DFT-PBEsol predicts that TaAlN (P4/nmm, No. 129) has an elastic constant C33 of 130.0 GPa, an elastic constant C44 of 21.06 GPa and an isotropic Poisson ratio (VRH) of 0.316. GFN1-xTB (tight binding) predicts that SiC3 (P31m, No. 157) has a V/N of 8.3 A^3/atom. SCAN+rVV10 gives LaInO3 (R-3c, No. 167) a V/N of 13.9 A^3/atom. When LaInO3 (Pnma) is measured, the volume is 13.97 Å³/atom (295 K, diffraction). DFT-r2SCAN gives B3N2P (Imm2, No. 44) ((100) plane strained biaxially by +3.6%, remaining dimensions unchanged) (remark: without LO-TO splitting) a maximum zone-center phonon frequency (no LO-TO splitting) of 925 cm-1. DFT-HSE06 gives thortveitite-type Sc2Si2O7 (biaxially strained by -3% in the (100) plane) a V/N of 11.1 A^3/atom. In the lab, unstrained Sc2Si2O7 (C2/m) shows a volume of 11.47 Å³/atom (diffraction). MACE-MPA-0 (machine-learned potential) predicts that Na2Li2SnO4 (C2/m, No. 12) has a bulk modulus B of 61 GPa. r2SCAN+D4 predicts that LaSeO3H (P2_1/m, No. 11) (constrained to the LaSeO3F lattice) has a calculated Eg of 3.12 eV. r2SCAN+D3(BJ) gives CaClI (C2/m, No. 12) (under 0.5 GPa pressure) a calculated direct band gap of 4.551 eV. DFT-r2SCAN predicts that CrCoNi3 (Cm, No. 8) (remark: doubtful: the cells may be in different spin or electronic states, so their differences needn't come from the stated change) has a magnetic moment per atom of 1.05 Bohr magnetons per atom. DFT-r2SCAN predicts that ZnZrF6 (R-3, No. 148) (uniaxial strain ε = -0.8% along [0001]) has a V/N of 16.2 A^3/atom. PBEsol+D3(BJ) gives KSr2O6I (R-3, No. 148) a softest optical mode frequency at q = 0 (negative if unstable) of 94.13 cm-1, an average high-frequency dielectric constant of 3.370, a directionally averaged long-wavelength refractive index of 1.836 and a double refraction (ne − no) of 0.006. rVV10 gives Zr2SSeTe2 (P3m1, No. 156) (under 1 GPa pressure) a softest optical mode frequency at q = 0 (negative if unstable) of 27.80 cm-1.